According to PBEsol, Zr3C2N [#193] has a formation energy of -1.1 eV/atom. At the PET-OMat-S (machine-learned potential) level, ScNbO4 [#65] (-1.5% uniaxial strain along [010]) shows an energy relative to the unstrained cell of 2.258 meV/atom and a uniaxial stress, positive in tension of -4.027 GPa. According to PBE, a sheet of WMoS4 has an ionization energy of 5.8 eV. According to PBE, PtCrO2 [#12] (-1.5% uniaxial strain along [001]) has a longest distance from Cr to its first shell of neighbours of 1.981 Å and a mean transverse strain of 0.617 %. At the LDA level, Co5SbO12 [#12] (+2.25% shear strain between [010] and [001]) shows a density of states within about 0.4 eV of the Fermi level of 0.704 states/eV per atom, a spin polarisation near the Fermi level of -48.23 % and a largest spin moment on one atom of 0.509 μB. According to PBE, ZnCr2O4 [#141] has a formation energy of -2.0 eV/atom. Measurements on ZnCr2O4 (Fd-3m) find a formation enthalpy of -1550 kJ/mol, or -2.29 eV/atom (298 K, thermochemical tables). According to EAM (force field), TiCoNi2Al2 [#38] (remark: doubtful: it relaxed to a cell whose proportions differ from the given one's by over 8%; without LO-TO splitting) has a highest zone-center phonon frequency of 316 cm-1. At the PET-OMat-S (machine-learned potential) level, hcp Ca [P63/mmc] (started as hcp) shows an energy relative to the fcc structure of 9.20 meV/atom. According to PBE, PrNiGe [#62] has a lattice constant a of 7.315 Å, a lattice constant b of 4.381 Å and a lattice constant c of 7.311 Å. At the PBE level, PtNi3Si4 [#26] (+1% uniaxial strain along [100]) shows a density of states within about 0.4 eV of the Fermi level of 0.273 states/eV per atom and a uniaxial stress, positive in tension of 1.087 GPa. At the r²SCAN level, La2In2N3F3 [#6] shows a formation energy of -1.9 eV/atom. At the PET-OMAD-S (machine-learned potential) level, NaLiS2 [P63/mmc] (remark: without LO-TO splitting) shows a highest zone-center phonon frequency of 468 cm-1. At the PBE level, Y2GeO5 [#15] (+1.6% biaxial strain in the (001) plane) shows a longest distance from Ge to its first shell of neighbours of 1.811 Å and a strain normal to the (001) plane of -1.602 %. At the PET-OMAD-S (machine-learned potential) level, ordered InP0.5As0.5 [#115] shows a volume of 27 Å³/atom. According to PBE, ordered Fe2Sb0.5As0.5 [#99] has a net magnetic moment of 1.2 μB/atom. According to PW91, Li2Pd2PtSN8 [#12] (+2.25% shear strain between [010] and [001]) has a density of states within about 0.4 eV of the Fermi level of 0.571 states/eV per atom. According to PBEsol, ordered PbTe0.75Se0.25 [#221] (+2% uniaxial strain along [110], other dimensions held) has a mean distance to the nearest neighbour of 3.175 Å, a shortest distance from Se to its first shell of neighbours of 3.175 Å and a longest distance from Se to its first shell of neighbours of 3.207 Å. According to PBEsol, ordered BaSe0.5S0.5 [#123] (+3.6% biaxial strain in the (001) plane) (remark: without LO-TO splitting) has a highest zone-center phonon frequency of 159 cm-1. At the rVV10 level, Sr2TiNbO6 [#123] shows a density of states within about 0.2 eV of the Fermi level of 0.196 states/eV per atom. According to PBE, AlCo6InN2 [#123] (on the lattice of ScCo6InN2) has a net magnetic moment of 0.5 μB/atom. According to HSE06, CuSnO3 [#148] (remark: not the ground state) has a calculated band gap of 0.0 eV. According to PET-OMat-S (machine-learned potential), WSbO4 [#88] (remark: without LO-TO splitting) has a highest zone-center phonon frequency of 639 cm-1. According to PBE, B1 AgCl (remark: without LO-TO splitting) has a highest zone-center phonon frequency of 93 cm-1. As measured, it has a highest zone-centre phonon of 119 cm⁻¹ (25 K, far-infrared reflection). According to PBE, wurtzite GaN (at 3 GPa) has a lattice constant a of 3.200 Å, a lattice constant c of 5.214 Å, a density of 6.012 g/cm³, a mean distance to the nearest neighbour of 1.956 Å and a mean distance from the Ga site to its 4 nearest neighbours of 1.958 Å. In the lab, GaN (P63mc) at ambient pressure shows a = 3.19 Å (300 K). In the lab, GaN (wurtzite, P63mc) at ambient pressure shows a density of 6.0865 g/cm³ (300 K, X-ray density). At the PBE level, NbW2Mo [Pm] (at 2 GPa) shows a calculated band gap of 0.0 eV. At the HSE06 level, a sheet of Mo4S6TeSe (remark: doubtful) shows an ionization energy of 6.4 eV. According to revPBE, Mg2AuAg [#225] (-1.5% biaxial strain in the (111) plane) has a volume of 18 Å³/atom. At the r2SCAN+rVV10 level, Sc3BPb [#221] shows a bulk modulus of 85 GPa. According to r2SCAN+D3(BJ), NbWS4 [#8] (-1% biaxial strain in the (100) plane) has a lattice constant a of 12.24 Å, a lattice constant b of 3.221 Å, a lattice constant c of 5.598 Å, a density of 6.165 g/cm³, a mean distance to the nearest neighbour of 2.410 Å and a shortest distance from S to its first shell of neighbours of 2.400 Å. According to HSE06, cubic BP has a calculated band gap of 2.1 eV. In experiments on it, the band gap is 2.2 eV (powder, optical spectroscopy). At the LDA level, GeSiC2 [P-4m2] (-2.25% biaxial strain in the (001) plane) shows a volume of 11 Å³/atom. At the PET-OMAD-S (machine-learned potential) level, KSb2 [Fd-3m] shows a longitudinal speed of sound in a polycrystal of 3.402 km/s, a transverse speed of sound in a polycrystal of 1.845 km/s and an elastic Debye temperature of 195.5 K.